| crystal | symmetry | case | method | remark | result | lab value |
|---|---|---|---|---|---|---|
| Li2FeNi3O8 | #166 | ε_[0001] = +1.5%, uniaxial | DFT (PBEsol) | doubtful | volume 9.2 A^3/atom | - |
| ZrRuPtSi2 | #119 | - | PET-OMat-S (machine-learned potential) | - | frequency of the lowest Γ-point optical mode (negative values denote imaginary frequencies) 87.23 cm-1 | - |
| B6N5As | #155 | under an applied pressure of 4.5 GPa | GFN1-xTB (tight binding) | - | volume 8.8 A^3/atom | - |
| 2H-CuInO2 | - | +3.6% shear deformation between [11-20] and [0001] | r2SCAN meta-GGA | - | frequency of the lowest Γ-point optical mode (negative values denote imaginary frequencies) 37.80 cm-1 | - |
| ordered Sc0.75Ga0.125Al0.125N | #156 | - | DFT (PBE) | - | directionally averaged hole effective mass (harmonic mean) 0.374 mₑ | - |
| NbAl5 | #182 | - | PET-OMat-S (machine-learned potential) | - | E_form -0.22 eV/atom | - |
| KGe3P3 | #26 | - | SevenNet-l3i5 (machine-learned potential) | - | volume 25.7 A^3/atom | - |
| CdAl2Bi2 | Cmmm | - | r2SCAN meta-GGA | - | E_form 0.30 eV/atom | - |
| ZrTiGe2Si2 | C2 | +3% biaxial strain in the (001) plane, other dimensions held | LDA (VWN) | - | D(E) averaged from about 0.2 eV below to about 0.2 eV above EF 0.374 states/eV per atom | - |
| RbFe2S3 | #63 | ε_[100] = +1.6%, uniaxial | DFT (PBE) | - | volume 23.0 A^3/atom | unstrained RbFe2S3 (Cmcm): volume = 23.52 Å³/atom (diffraction) |
| hcp La | - | - | PET-OMat-S (machine-learned potential) | - | frequency of the lowest Γ-point optical mode (negative values denote imaginary frequencies) 14.03 cm-1 | - |
| rock-salt InP | #225 | - | DFT (PBEsol) | - | E_form -0.04 eV/atom | InP (F-43m): formation enthalpy = -88.7 kJ/mol (298 K) |
| YScIn2N4 | Pmm2 | +1.6% uniaxial strain along [100] | mBJ | doubtful | directionally averaged hole effective mass (harmonic mean) 0.796 mₑ | - |
| SiGe | R3m | +1% biaxial strain in the (0001) plane, other dimensions held | Tersoff (force field) | - | frequency of the lowest Γ-point optical mode (negative values denote imaginary frequencies) 170.0 cm-1 | - |
| Bi3SbSe6 | - | ultrathin sheet | DFT-LDA | - | VBM depth below vacuum 5.96 eV | - |
| LiH2OCl | #63 | (100) in-plane biaxial strain of +0.75% | r2SCAN meta-GGA | - | me* 0.47 mₑ | - |
| spinel CdCr2Se4 | #227 | ε_[111] = -2%, uniaxial | r2SCAN meta-GGA | - | magnetic moment 0.86 μ_B/atom | CdCr2Se4 (spinel, Fd-3m): saturation moment per atom = 0.849 μB (single crystal, 4.2 K, flux grown) |
| FePt3 | P4/mmm | at 3 GPa | r2SCAN meta-GGA | - | magnetic moment 0.00 μ_B/atom | Fe0.25Pt0.75 (alloy, Fm-3m) at ambient pressure: saturation moment per atom = 0.94 μB (4.2 K, magnetization) |
| Ru9Pt | P-6m2 | at 4.5 GPa | DFT (PBEsol) | - | volume 13.3 A^3/atom | - |
| V2Ag4GaSi | R-3m | - | SevenNet-l3i5 (machine-learned potential) | without LO-TO splitting | highest optical phonon frequency at Γ 190 cm-1 | - |
| Ba2RuSnO6 | #123 | - | DFT (PBEsol) | - | calculated band gap Eg 0.00 eV | - |
| Si8C3Ge5 | Cm | +2.4% biaxial strain in the (001) plane | DFT (PBEsol) | - | length of lattice vector a 24.43 angstrom; b 3.599 angstrom; lattice parameter c 6.178 angstrom; density 3.830 g/cm^3; average nearest-neighbor distance 2.139 angstrom; shortest bond length from C to its first coordination sphere 1.921 angstrom | - |
| NaNiRhF6 | P42nm | - | PBE+U | - | largest local spin magnetic moment μ_spin 1.840 Bohr magnetons | - |
| InAlCO | #156 | (0001) in-plane biaxial strain of -2.4% | DFT (PBEsol) | - | volume 13.3 A^3/atom | - |
| ordered Ga0.5Al0.5Sb | #160 | - | mBJ | - | calculated band gap Eg 1.16 eV | - |
| Cd2HgSSe2 | I-4m2 | - | PBE0 | - | calculated band gap Eg 1.58 eV | - |
| Ti6AgAu | I4/mmm | - | DFT (PBE) | - | volume 17.0 A^3/atom | - |
| TaSiCSn | #25 | ε_[001] = -1%, uniaxial | DFT (PBE) | doubtful | mean carrier speed at the Fermi energy 2.997 10⁵ m/s | - |
| B12GeC2 | Cm | +1.2% uniaxial strain along [001] | DFT (PBEsol) | doubtful | me* 0.42 mₑ | - |
| cubic perovskite SrHfO3 | - | under an applied pressure of 4.5 GPa | r2SCAN meta-GGA | - | ΘD (elastic) 531.6 K | SrHfO3 (orthorhombic perovskite, Pnma) at ambient pressure: Debye temperature = 490 K (ceramic, from elastic constants, 91% dense, ultrasonic pulse-echo) |
| ordered ZnPbAs1.5P0.5 | #160 | - | DFT (PBEsol) | - | volume 25.4 A^3/atom | - |
| Ni5Pd3 | #139 | - | EAM (force field) | - | volume 12.6 A^3/atom | - |